Calculations on AlBCu$_2$S$_4$ (I$\bar{4}$) with r2SCAN yield a volume of 16.1 Å³ per atom. With r2SCAN+rVV10, we obtain for BrIPb (R$\bar{3}$m) a volume of 38.7 Å³ per atom. With optB86b-vdW, we obtain for YRhTe (P63mc) a volume of 21.6 Å³ per atom. With r2SCAN, we obtain for PbY$_2$O$_2$ (lead yttrium oxide) (I4/mmm) a volume of 20.6 Å³ per atom. With r2SCAN, we obtain for L12 InMg$_3$ (Pm$\bar{3}$m) a volume of 22.2 Å³ per atom. With r2SCAN+rVV10, we obtain for ThBeSi (thorium beryllium silicide) (P$\bar{6}$m2) a volume of 19.0 Å³ per atom. With r2SCAN, we obtain for ordered Cs$_{0.75}$Li$_{0.25}$Ga$_2$ (I$\bar{4}$m2) a volume of 27.1 Å³ per atom. Calculations on ordered Cs$_{0.2}$Na$_{0.2}$Li$_{0.6}$Cl (Pm) with PBE0 yield a volume of 25.0 Å³ per atom. Calculations on the Hf-Co compound HfCo$_3$ (Pm$\bar{3}$m) with r2SCAN yield a volume of 12.7 Å³ per atom. Calculations on HfBH (R-3m) with rev-vdW-DF2 yield a volume of 9.2 Å³ per atom. Calculations on Cs2KVF6 (Fm-3m) with r2SCAN+rVV10 yield a volume of 18.0 Å³ per atom. Experiment gives it a volume of 18.51 Å³/atom (diffraction). With r2SCAN, we obtain for Na$_3$VO$_4$ (sodium vanadium oxide) (I$\bar{4}$2m) a volume of 13.7 Å³ per atom. With r2SCAN+rVV10, we obtain for F$_2$Si$_3$Y$_3$ (Cmcm) a volume of 17.7 Å³ per atom. With r2SCAN, we obtain for Na$_2$Be$_2$O$_3$ (sodium beryllium oxide) (C2/m) a volume of 9.5 Å³ per atom. Calculations on W2Se3S (P-6m2) with r2SCAN+D4 yield a volume of 21.0 Å³ per atom. Calculations on RaCa2 (P63/mmc) with r2SCAN yield a volume of 55.1 Å³ per atom.